Calculated properties

| formula | symmetry | case | method | remark | highest-frequency Γ mode without LO–TO splitting [cm-1] | experiment |
|---|---|---|---|---|---|---|
| ZrTiCo2Sb2 | P-4m2, No. 115 | - | BLYP | without LO-TO splitting | 236 | - |
| BaCu2S2 | I4/mmm, No. 139 | uniaxially strained by +2% along [100] | PET-MAD-S 1.6 (machine-learned potential) | without LO-TO splitting | 288 | - |
| TiCu | P4/nmm, No. 129 | - | PET-MAD-S 1.6 (machine-learned potential) | without LO-TO splitting | 305 | - |
| 4H-silicon carbide | P6_3mc, No. 186 | 5 GPa | Tersoff (force field) | without LO-TO splitting | 1000 | SiC (3-layer polytype, F-43m) at ambient pressure: highest zone-centre phonon 795 cm⁻¹ (Raman) |
| CSi2O6 | C2, No. 5 | - | MACE-MPA-0 (machine-learned potential) | without LO-TO splitting | 1142 | - |
| Pb2SiN2Cl2 | C2/m, No. 12 | - | PBE | without LO-TO splitting | 1044 | - |
| CdSiNSb | P3m1 | +1.5% uniaxial strain along [1-100] | r²SCAN | without LO-TO splitting | 879 | - |
| NaAgO | I4/mmm, No. 139 | - | PBE | without LO-TO splitting | 482 | - |
| Fe3CoMnNi | P4mm, No. 99 | - | MACE-MPA-0 (machine-learned potential) | without LO-TO splitting | 247 | - |
| Cs2Zn3GeAs4 | C222, No. 21 | - | PET-OMat-S (machine-learned potential) | without LO-TO splitting | 236 | - |
| AlBNP | P-6m2 | on the lattice of AlBNAs | vdW-DF-C09 | without LO-TO splitting | 934 | - |
| SiGe | Pm, No. 6 | uniaxially strained by -3% along [001] | GFN1-xTB (tight binding) | without LO-TO splitting | 441 | Si0.5Ge0.5 (diamond-type random alloy, Fd-3m): highest zone-centre phonon 490 cm⁻¹ (film, 300 K, Raman scattering) |